First-principles data

Compound  Space group  System  Functional  Remark  Result  experiment
CsHF  C2/m  under uniaxial strain of -1.5% in the [100] direction  HSE06+BSE  -  exciton binding energy (lowest direct state) 1.230 eV; lowest bright exciton energy 6.080 eV; n(589 nm) with excitonic effects 1.569  -
Li7TaO6  R3  -1.2% biaxial strain in the (0001) plane  HSE06+BSE  -  exciton binding energy (lowest direct state) 1.913 eV; lowest bright exciton energy 4.322 eV; n(589 nm) with excitonic effects 2.000  -
Zn2TiO4  C2/m  on the lattice of Zn2HfO4  HSE06+BSE  -  exciton binding energy (lowest direct state) 0.750 eV; lowest bright exciton energy 3.367 eV; n(589 nm) with excitonic effects 2.334  unstrained Zn2TiO4 (Fd-3m): refractive index = 2.17 (at 589 nm)
SnPb5O8  P-1  -  HSE06+BSE  -  exciton binding energy (lowest direct state) 0.581 eV; lowest bright exciton energy 3.185 eV; n(589 nm) with excitonic effects 2.618  -
lead aluminate  P6_322  -  HSE06+BSE  -  exciton binding energy (lowest direct state) 0.627 eV; lowest bright exciton energy 3.940 eV; n(589 nm) with excitonic effects 2.177  PbAl2O4 (phase not stated): refractive index = 1.85 (at 589 nm, along c)
TiGeSi2O8  Immm  biaxially strained by +1.6% in the (001) plane, cell otherwise fixed  HSE06+BSE  -  exciton binding energy (lowest direct state) 0.619 eV; n(589 nm) with excitonic effects 2.113  -
θ-aluminium oxide  -  under biaxial strain of -2% in the (001) plane  HSE06+BSE  -  exciton binding energy (lowest direct state) 0.541 eV; lowest bright exciton energy 6.614 eV; n(589 nm) with excitonic effects 1.765  unstrained Al2O3 (R-3c): exciton binding = 0.13 eV (from a model of the critical points, by vacuum ultraviolet spectroscopy); unstrained Al2O3 (ruby, R-3c): refractive index = 1.77 (ruby)
LaCuO2  P6_3/mmc  -  HSE06+BSE  doubtful  exciton binding energy (lowest direct state) 0.723 eV; lowest bright exciton energy 3.466 eV; n(589 nm) with excitonic effects 2.254  -
NaO2Cl  Cmcm  -  HSE06+BSE  -  exciton binding energy (lowest direct state) 2.958 eV; lowest bright exciton energy 3.840 eV  -
MnHfF6  Fm-3m  -  HSE06+BSE  -  exciton binding energy (lowest direct state) 2.281 eV; n(589 nm) with excitonic effects 1.413  -
LaCO3F  P-62m  +3.6% shear strain between [0001] and [11-20]  HSE06+BSE  doubtful  exciton binding energy (lowest direct state) 1.612 eV; lowest bright exciton energy 5.550 eV; n(589 nm) with excitonic effects 1.783  -
Mg2SiO4  I-42d  -  HSE06+BSE  -  exciton binding energy (lowest direct state) 0.784 eV; lowest bright exciton energy 5.655 eV; n(589 nm) with excitonic effects 1.714  Mg2SiO4 (forsterite): refractive index = 1.67 (at 589 nm, single value for birefringent crystal)